First-principles data

compound  symmetry  system  theory  remark  result  experiment
scandium gallium nitride Sc5Ga3N8  #47  constrained to the Sc5In3N8 lattice  evGW@r2SCAN  -  calculated direct band gap 1.897 eV  -
tantalum niobium titanium carbide TaNb2TiC4  #156  -  r²SCAN  doubtful  electronic density of states near the Fermi level (within about 0.2 eV) 0.444 states/eV per atom  -
Ti2TaBi intermetallic  #123  -  PET-OMAD-S (machine-learned potential)  -  volume per atom 18.6 Å^3/atom  -
Rb4HClBr2  #10  -  r²SCAN  -  volume per atom 37.1 Å^3/atom  -
cesium lithium bismuth antimonide Cs2Li4BiSb  #25  -  r²SCAN  -  conduction-band effective mass 0.22 mₑ  -
VPd2Pt intermetallic  #123  under biaxial strain of -2.4% in the (100) plane, other dimensions fixed  GGA-PBEsol  without LO-TO splitting  highest Γ-point phonon frequency 248 cm-1  -
YFe2SiP  #107  -  HISS  without LO-TO splitting  highest Γ-point phonon frequency 457 cm-1  -
Ba2Y2LiAg3 intermetallic  #107  -  GGA-PBEsol  -  longitudinal acoustic velocity (polycrystalline average) 3.159 km s⁻¹; transverse wave speed c_T in a polycrystalline solid 1.694 km s⁻¹; Debye temperature from elastic constants 186.5 K  -
CdHg3SeTe3  #38  -  PBEsol+D3(BJ)  -  G_H 12.66 GPa; E_VRH 34.97 GPa; Poisson's ratio (Voigt–Reuss–Hill average) 0.381; longitudinal acoustic velocity (polycrystalline average) 2.926 km s⁻¹; transverse wave speed c_T in a polycrystalline solid 1.283 km s⁻¹; Debye temperature from elastic constants 136.2 K  -
W6IrNi  Pm-3  -  AM05  -  electronic density of states near the Fermi level (within about 0.2 eV) 1.194 states/eV per atom  -
In4BNP4  R3m  -  optB88-vdW  -  calculated band-gap energy 0.00 eV  -
Pb2SSe  #141  -  r2SCAN-L  -  calculated band-gap energy 0.68 eV  PbS0.5Se0.5 (alloy, Fm-3m): band gap = 0.33 eV (300 K)
thallium cadmium rhodium bromide TlCdRhBr6  #149  -  GGA-PBEsol  -  bulk modulus B_0 20 GPa  -
β-LiAlO2  -  -  HSE  -  ρ 2.718 g cm⁻³; mean NN distance 1.813 Å; unit-cell parameter a 5.261 Å; b-axis length 6.263 Å; cell length c 4.889 Å; average of the 4 shortest interatomic distances from the Li site 1.992 Å  density = 2.685 g/cm³ (β, orthorhombic), a = 5.28, b = 6.3, c = 4.9 Å (on the paper's own axes)
YCuSnSe2S  Cc  +1.2% biaxial strain in the (100) plane  SevenNet-l3i5 (machine-learned potential)  -  E_strain 1.677 meV/atom; direction-averaged in-plane stress σ_ip (positive for tension) 0.915 GPa  -
V2Co intermetallic  #140  -  LAK  -  volume per atom 12.9 Å^3/atom  -
strontium aluminum phosphide SrAl2P2  #166  -  GGA-PBEsol  -  lowest optical phonon frequency at Γ (imaginary shown as negative) 115.7 cm-1  -
Sc4PSe3  Pm-3m  +1% biaxial strain in the (111) plane  HSE  -  volume per atom 19.9 Å^3/atom  -
LuAl2Si2  P-3m1  +1.6% biaxial strain in the (0001) plane  PET-OMat-S (machine-learned potential)  -  lowest optical phonon frequency at Γ (imaginary shown as negative) 140.5 cm-1  -
barium lanthanum tantalum oxide Ba2LaTaO6  #148  (10-10) biaxial strain, ε = -2.4%  r²SCAN  -  lowest optical phonon frequency at Γ (imaginary shown as negative) 76.36 cm-1  -
zirconium titanium molybdenum nitride ZrTiMo2N4  #47  -  MVS  -  calculated band-gap energy 0.00 eV  -
Al3B2As5  Imm2  -  DFT-LDA  -  conduction-band effective mass 0.32 mₑ  -
tantalum zirconium germanide TaZr2Ge6  #21  -  GGA-PBEsol  -  lowest optical phonon frequency at Γ (imaginary shown as negative) 89.10 cm-1; electron-phonon coupling strength λ 0.307; electronic mean free path at T = 300 K 10.69 nm  -
Sn5Si2C  #156  P = 8 GPa  HSE  -  volume per atom 23.4 Å^3/atom  -
Mg4Mn4Sn2SiGe  Imm2  -  GGA-PBEsol  -  volume per atom 17.2 Å^3/atom  -
niobium chromium carbide Nb3CrC4  #221  -  PET-OMat-S (machine-learned potential)  -  lowest optical phonon frequency at Γ (imaginary shown as negative) 110.7 cm-1  -
In4NPAs2  #111  -  r²SCAN  -  volume per atom 24.1 Å^3/atom  -
KCN  #9  -  GGA-PBEsol  -  E_f -0.23 eV atom⁻¹  KCN (Fm-3m): formation enthalpy = -113 kJ/mol, or -0.39 eV/atom (298 K)
Rb2KTeH  P4/mmm  +3% uniaxial strain along [100]  HSE  -  calculated band-gap energy 3.17 eV  -
PbSbO2Br  #63  -  MACE-MPA-0 (machine-learned potential)  -  E_f -1.40 eV atom⁻¹  -
PtCu3  Pm-3m  -  HSEsol  -  electronic density of states near the Fermi level (within about 0.4 eV) 0.252 states/eV per atom  -
Sc3GeSe2  Immm  +3% uniaxial strain along [100]  r²SCAN  -  unit-cell parameter a 3.993 Å; b-axis length 5.449 Å; cell length c 11.57 Å; ρ 4.822 g cm⁻³; mean NN distance 2.711 Å; distance from selenium to the closest atom in its first coordination shell 2.728 Å  -